PBE gives LaRbS2 (R-3m, no. 166) (uniaxial [0001] strain of +1.6%, laterally clamped) an electron effective mass of 0.67 electron masses.
PET-OMAD-S (machine-learned potential) gives PbIn4SiP4 (Amm2, no. 38) a volume of 23.2 Å³ per atom.
PET-MAD-S 1.6 (machine-learned potential) predicts that Ge2Si9C (P3m1) (remark: without LO-TO splitting) has a highest zone-center phonon of 730 cm⁻¹.
PBE gives SnZrSr2O6 (P4/m, no. 83) (ε_biax = +2% in the (001) plane, all other strains zero) an electron effective mass of 0.41 electron masses.
As measured, CaTiO3 (Pnma) has a volume of 11.18 Å³/atom (298 K, diffraction). r2SCAN gives CaTiO3 (calcium titanium trioxide) (R3m, no. 160) a volume of 11.6 Å³ per atom.
r2SCAN+SOC gives Sn5Ge4Pb (R3m, no. 160) a density of states within about 0.2 eV of the Fermi level of 0.112 states/eV per atom.
r2SCAN predicts that orthorhombic NiGe (Pnma) (-3.6% biaxial strain in the (001) plane) has a density of states within about 0.2 eV of the Fermi level of 0.333 states/eV per atom.
PBEsol gives LaNbO4 (P-4m2) (on the lattice of LuNbO4) an electron effective mass of 0.74 electron masses.
HSE06 gives ZnPbTe2 (P3m1, no. 156) a computed band gap of 1.04 eV.
PBE gives MoW2NbS8 (P3m1, no. 156) a density of states within about 0.4 eV of the Fermi level of 0.188 states/eV per atom.
HSE06 gives In2GaN3 (Cmcm, no. 63) a computed smallest direct gap of 1.225 eV.
PBE predicts that Sn3HfO8 (Pmmm, no. 47) ((010)-plane biaxial strain: +4.5%) has a volume of 13.8 Å³ per atom.
AM05 predicts that hcp elemental cadmium (P6_3/mmc, no. 194) ((0001)-plane biaxial strain: +1%) (remark: without LO-TO splitting) has a highest zone-center phonon of 127 cm⁻¹.
Experimentally, Ge (P63/mmc) has a = 3.986, c = 6.577 Å (nanostructure, synchrotron X-ray diffraction). Experimentally, unstrained Ge (diamond, Fd-3m) has a density of 5.3267 g/cm³ (300 K). PBEsol gives hexagonal-diamond Ge (P63/mmc) (+1.5% biaxial strain in the (0001) plane) a lattice constant a of 4.068 Å, a lattice constant c of 6.571 Å, a density of 5.123 g/cm³, a mean distance to the nearest neighbour of 2.479 Å, a shortest distance from Ge to its first shell of neighbours of 2.479 Å and a longest distance from Ge to its first shell of neighbours of 2.483 Å.
MACE-MPA-0 (machine-learned potential) predicts that Ni5Ru2Ge2Si2 (P3m1, no. 156) has a lowest optical phonon at the zone centre (negative if imaginary) of 44.93 cm⁻¹.
PBE gives ZnGaScO4 (Imma, no. 74) a computed smallest direct gap of 2.818 eV.